Simulation summary

| formula | space group | functional | volume [Å³/atom] | measured |
|---|---|---|---|---|
| NbScMg<sub>2</sub>O<sub>6</sub> | R3, No. 146 | r²SCAN | 11 | - |
| Fe(IO3)3 | P63 | r2SCAN+U | 15 | - |
| Ho6WO12 | R-3 | r²SCAN | 13 | volume 13.48 Å³/atom (diffraction) |
| Cs2TlNd3Te6 | C2/m | r2SCAN+rVV10 | 40 | - |